Simulation summary

[r2SCAN] PtCaSi (P21/c): volume = 19.9 Å³ per atom
[r2SCAN+rVV10] In3CuSb2Te2 (Cmm2), neutral vacant tellurium site (VTe), Te-rich: E_f = 2.70 eV
[r2SCAN] Pd8Ba2As (Amm2): bulk modulus B0 = 102 GPa
[r2SCAN] Y2ZrO5 (C2/c): electronic part of the relative permittivity at the r²SCAN level = 4.17
[PBEsol] Sn3Zr5O (P63/mcm): magnetic moment = 0.00 μ_B/atom
[r2SCAN+rVV10] InY3O (Pm-3m): G-modulus = 53 GPa, elastic modulus (E) = 133 GPa
[r2SCAN+rVV10] Sn2Ir2Ba (P4/nmm): theoretical density = 10.99 g/cm3, energy above the convex hull of competing phases = 14 meV per atom, atomisation energy per atom = 5.36 eV/atom, density of states at the Fermi level = 0.52 per eV per atom
[r2SCAN+rVV10] La4Bi2S9 (Pnma): formation energy from the elements = -1.84 eV/atom
[r2SCAN+rVV10] Mg2Si2As3P (C2), (11-1) facet: semi-local DFT electron affinity (EA) = 3.96 eV, semilocal ionization energy = 5.41 eV
[the Wannier-Mott model (on r2SCAN's masses and permittivity)] In2S3 (I41/amd) (remark: by the Wannier-Mott model): computed exciton binding energy Eb accounted for in the optical band gap = 0.06 eV
[HSE06] Ag2ZrTe3 (C2/m): computed smallest direct gap = 1.16 eV, computed band gap in the presence of spin-orbit coupling = 0.86 eV
[r2SCAN+rVV10] NbSe3 (P21/m): G-modulus = 27 GPa, elastic modulus (E) = 68 GPa; vs observed: Young's modulus 250 GPa (298 K, along chain axis, vibrating reed)
[r2SCAN] GaNi4Ge3 (Cm): volume = 13.2 Å³ per atom
[HSE06] CdGeO3 ilmenite: computed smallest direct gap = 3.54 eV, computed band gap in the presence of spin-orbit coupling = 3.37 eV, theoretical density = 6.85 g/cm3, energy above the convex hull of competing phases = 24 meV per atom; vs observed: CdGeO3 (diopside type, C2/c): density 5.7 g/cm³ (direct density measurement)
[r2SCAN] PtMg31C48 (Cm): bulk modulus B0 = 112 GPa
[r2SCAN] B82-Zr2Al (P63/mmc): theoretical density = 5.64 g/cm3, energy above the convex hull of competing phases = 11 meV per atom, atomisation energy per atom = 5.38 eV/atom, density of states at the Fermi level = 0.84 per eV per atom; vs observed: Zr2Al (phase not stated): density 5.654 g/cm³ (X-ray density)
[HSE06] α-SnO: computed smallest direct gap = 2.69 eV, theoretical density = 6.17 g/cm3; vs observed: smallest direct gap 2.27 eV, density 6.446 g/cm³ (tetragonal, 273 K)
[r2SCAN+rVV10] Sc3C2 (R-3m): magnetic moment = 0.00 μ_B/atom
[r2SCANh] In2V2O7 (C2/m): volume = 13.2 Å³ per atom
[r2SCAN+rVV10] C6H6O8N4F4 (P21/c): volume = 9.8 Å³ per atom; vs observed: volume 10.50 Å³/atom (293 K, diffraction)
[r2SCAN+rVV10] LiMgPdGa (F-43m), (110) surface: surface energy = 0.91 J/m^2
[DD-r2SCANH with spin-orbit coupling] GaCd2AgS4 (I-42m): computed band gap Eg = 2.53 eV; vs observed: GaCd2AgS4 (Pmn21): band gap 2.28 eV (single crystal, 297 K, optical absorption edge)
[DD-r2SCANH with spin-orbit coupling] orthorhombic GaLiS2: computed band gap Eg = 5.05 eV; vs observed: band gap 4.15 eV (orthorhombic Pna21, single crystal, optical absorption)
[a learned potential (on structures that it relaxed and DFT didn't)] 1:2 ordered perovskite Ta2MgBa3O9, ion: O, by: vacancy, directions: 3: O vacancy migration barrier for 3D diffusion (machine-learning potential) = 1.93 eV
[r2SCAN] Hf8C3N4 (C2/m): meta-GGA (r2SCAN) adsorption energy for *F = -2.408 eV
[HSE06] Cd2B2O5 (P-1): computed band gap Eg = 4.36 eV
[r2SCAN] Ag3SbO4 (P4122), (210) facet: surface energy = 0.78 J/m^2
[BEEF-vdW, on RPBE's structures] IrZr (Cmcm), (010) facet, slab: large: BEEF-vdW hydrogen adsorption energy E_ads = -0.64 eV
[r2SCAN] MoNb2Ti3B4 (Amm2): formation energy from the elements = -0.70 eV/atom
[HSE06] X2-Lu2SiO5 (C2/c): computed band gap Eg = 6.18 eV; vs observed: optical gap 6.6 eV (8 K)
[r2SCAN] FeAs (P63/mmc): largest atomic magnetic moment = 2.54 Bohr magnetons, spontaneous magnetization = 0.00 T, spin polarization ratio at the Fermi energy (absolute value) = 0.00 %, energy gain of the FM state over the most stable alternative spin configuration = -57 meV per magnetic atom; vs observed: FeAs (MnP type): ordered moment 0.5 μB (for Fe, helical magnetic structure)
[a hydrogen-like model (on r2SCAN's band mass)] beta-ZnP2 (P21/c), zinc-site lithium (LiZn) (remark: a hydrogen-like estimate): acceptor CTL w.r.t. VBM = 0.06 eV, energy separation between the deepest defect level and the nearest band edge = 0.06 eV